Calculated properties

| compound | symmetry | expt. | functional | cell volume per atom [Å³ per atom] |
|---|---|---|---|---|
| wurtzite InN | P63mc | volume 15.39 Å³/atom (diffraction) | PBE+D3(BJ) | 15.8 |
| PbSn3S4 | R-3m | - | GGA-PBE | 25.5 |